First-principles data

Within DFT-PBE, rhombohedral ScAlN2 (R-3m) is found to have a volume of 10.0 A^3/atom.
Within HSE06@PBE, a sheet of WTe2 (+0.8% uniaxial strain in its plane, at right angles to a shortest lattice vector) (remark: doubtful: the step to a band edge, which was taken from another method's bands, may not hold here) is found to have a calculated electronic band gap of 1.75 eV.
cubic LiRhIn2 (Fm-3m) was studied in DFT-PBE, where its volume equals 17.4 A^3/atom.
rhombohedral Cs2Pb2Br3Cl3 (R-3m) (-1% biaxial strain in the (0001) plane) was studied in rev-vdW-DF2, where its volume equals 39.7 A^3/atom.
A sheet of Sn3PbO4 (-1.6% uniaxial strain in its plane, at right angles to a shortest lattice vector) was studied in HSE06@PBE (remark: doubtful), where its VBM depth below vacuum equals 6.09 eV.
monoclinic Li5NbO5 (C2/m) was studied in HSE06@PBE, where its calculated electronic band gap equals 5.04 eV.
Within DFT-PBE, cubic Be15Zr6Co8 (Fm-3m) is found to have a volume of 11.4 A^3/atom.
Within DFT (r2SCAN), cubic LiIn (Pm-3m) (remark: without LO-TO splitting) is found to have a top zone-centre optical mode of 301 cm⁻¹.
trigonal Se (P3121) (+4.5% shear strain between [11-20] and [1-100]) was studied in PBE+D3(BJ), where its mean nearest-neighbour (NN) spacing equals 2.440 Å, its shortest bond length from Se to its first coordination sphere equals 2.437 Å and its largest Se–ligand distance in the first coordination shell equals 2.451 Å.
Within HSE06@PBE, rhombohedral NaLiNb2O6 (R3) (+1.5% biaxial strain in the (11-20) plane, other dimensions held) is found to have a calculated minimum direct energy gap of 5.017 eV.
antiperovskite Sc3InN (Pm-3m) was studied in DFT-PBEsol, where its Poisson's ratio (Hill) equals 0.193, its longitudinal wave velocity of the polycrystalline aggregate equals 6.788 km s⁻¹, its transverse sound velocity vt of the polycrystalline aggregate equals 4.188 km s⁻¹ and its Debye characteristic temperature from elastic data equals 532.2 K.
tetragonal NbGe2 (I4/mmm) was studied in SevenNet-l3i5 (machine-learned potential) (remark: without LO-TO splitting), where its top zone-centre optical mode equals 234 cm⁻¹.
Within SevenNet-l3i5 (machine-learned potential), monoclinic Zr2PtNiSi4 (Pm) is found to have a formation energy per atom of -0.62 eV/atom.
β-MoB2 (R-3m) was studied in revPBE (remark: doubtful: it includes the strain energy of another functional's geometry), where its formation energy per atom equals -0.43 eV/atom. In experiments on MoB2 (phase not stated), the formation enthalpy is -23 kcal/mol, or -0.332 eV/atom (298 K).
rhombohedral PbCdSeTe (R3m) (+0.8% uniaxial strain along [0001]) was studied in DFT (r2SCAN), where its elastic strain energy equals 0.276 meV per atom and its uniaxial normal stress (compression negative) equals 0.391 GPa.
Be2HfCo (Fm-3m) was studied in DFT-PBEsol, where its K0 equals 163 GPa.
Within DFT-PBE, Y2TaNbO8 (C222) (+1.2% uniaxial strain along [001]) (remark: doubtful) is found to have a directionally averaged hole effective mass (harmonic mean) of 2.917 m₀.
Within vdW-DF, LiNbCl6 (R-3) (-2.4% uniaxial strain along [0001]) is found to have an elastic strain energy of 1.559 meV per atom and a uniaxial normal stress (compression negative) of -0.852 GPa.
rhombohedral Ru4Ge3Sn (R3) was studied in DFT-PBE, where its ρ equals 10.00 g/cm^3, its mean nearest-neighbour (NN) spacing equals 2.515 Å, its unit-cell parameter a equals 6.959 Å, its lattice parameter c equals 8.797 Å and its ⟨dNN⟩ (Sn site, 4-fold coordination) equals 2.619 Å.
ScLaBiFeO6 (R3) (+2.4% biaxial strain in the (0001) plane) was studied in DFT-PBEsol, where its net magnetization equals 0.50 μB/atom.
Within DFT-PBE, tetragonal Cd7Al (P4/mmm) is found to have a K0 of 59 GPa.
hexagonal Cu6Ir3Pt (P-6m2) (at 2 GPa) was studied in DFT (LDA), where its volume equals 12.4 A^3/atom.
Within DFT-PBEsol, a sheet of SnO (+2% uniaxial strain in its plane, at right angles to a shortest lattice vector) (remark: doubtful) is found to have a lattice constant b of 3.846 Å.
Within DFT-PBEsol, monoclinic Zr2Ta2WRe (C2/m) (remark: without LO-TO splitting) is found to have a top zone-centre optical mode of 256 cm⁻¹.
Within DFT-PBE, tetragonal Al4As3PO16 (I-4) (-3% uniaxial strain along [001]) is found to have a CBM effective mass of 0.65 m₀.
Within DFT (LDA), orthorhombic Ga2NCl (Pmn21) is found to have a volume of 16.8 A^3/atom.
Within DFT (LDA), trigonal Cr2N (P-31m) (on the lattice of Ta2N) is found to have a DOS within ~0.2 eV of EF of 1.355 states/eV per atom, a spin polarization near the Fermi level of 19.63 % and a largest on-site spin moment of 0.364 μB.
A two-dimensional (2D) nanosheet of CdMnCl4 (+1% uniaxial strain in its plane, at right angles to a shortest lattice vector) was studied in DFT-PBEsol, where its largest on-site spin moment equals 4.326 μB, its elastic strain energy equals 0.185 meV per atom and its uniaxial stress (tension positive) equals 0.292 N/m.
Within DFT (r2SCAN), YFeO3 (Pm-3m) (remark: doubtful) is found to have a volume of 10.9 A^3/atom. In the lab, YFeO3 (Pnma) shows a volume of 11.19 Å³/atom (diffraction).
Within LAK, orthorhombic NbZr2O6 (Immm) is found to have a DOS within ~0.2 eV of EF of 0.704 states/eV per atom.
Within DFT-PBE, FeB-type TiSi (at 10 GPa) is found to have a volume of 14.0 A^3/atom.
Within DFT (LDA), trigonal BiTaTe2Se2 (P3m1) (remark: doubtful: it includes the strain energy of another functional's geometry) is found to have a formation energy per atom of -0.24 eV/atom.